Calculated properties

cubic BaF2 [Fm-3m] | HISS | calculated E_gap 9.80 eV [experiment: band gap = 10.6 eV]
Sn2Ta [#70], (010) face, film thickness 7.3 Å | DFT-PBEsol | workfunction 4.20 eV
S5Te3W4 [#6] | r2SCAN+D3(BJ) | volume per atom 21.4 Å³/atom
L10 FeNi [#123], Ge_Fe center, 1 out of 16 | DFT-r2SCAN | lattice parameter a 2.522 Å | lattice constant c 3.527 Å | average bond length at the dopant site (12 nearest neighbors) 2.523 Å | relative change in volume per atom 0.462 %
HfO6TaV [#102], (100) face, film thickness 7.1 Å | DFT-r2SCAN | conduction band minimum below the vacuum level 4.87 eV
Sn2YZn, (100) film, thickness t ≈ 9 Å | DFT-PBEsol | lattice parameter a 4.306 Å | b lattice parameter 9.664 Å | ⟨d_NN⟩ 2.842 Å | thickness excluding van der Waals radii 6.805 Å
Cu4Ni4Zn [#139] | DFT-r2SCAN | average DOS within approximately ±0.2 eV of the Fermi level 0.788 states/eV per atom
N2TaW [#156], Se_N center (next to 4 W), x_Se = 6.25% | AM05 (remark: doubtful: the cells may differ in a second way, such as a distortion that only some of them made, so their differences needn't come from the stated change) | average DOS within approximately ±0.4 eV of the Fermi level 0.406 states/eV per atom
AlGaIn2Se6 [#15], (001) face, film thickness 5.3 Å | DFT-PBEsol | conduction band minimum below the vacuum level 4.20 eV
GdNi4Si [#65] | DFT-r2SCAN | net spin moment 1.18 μB/atom [experiment: saturation moment per atom = 1.2 μB (powder, 5 K, magnetisation in 50 kOe)]
Ga3Ge2Mg3Pt [#189], (10-10) face, film thickness 17.5 Å | DFT-HSE06 | workfunction 3.88 eV
HfO6V2 [#12], (110) face, film thickness 6.5 Å | AM05 | ionization potential (IP) 4.32 eV
Pt2CuAl [P4/mmm] | DFT-r2SCAN | lattice parameter a 3.970 Å | lattice constant c 3.494 Å | mass per unit volume 14.50 g/cc | ⟨d_NN⟩ 2.644 Å | average distance from Pt to its 12 nearest neighbors 2.698 Å
CSi4 [#44], As_Si center (site 2 of 5), 1 out of 40 | DFT-r2SCAN | ΔE_sub 1.35 eV
AlF6Fe [#163], V_Al× center, cell size N_atoms = 48 | DFT-r2SCAN | total spin moment m_s of the cell 27 μ_B | maximum atom-resolved spin moment 3.670 μ_B
Cl5NiRb2 [#107] | DFT-HSE06 | formation enthalpy -1.47 eV per atom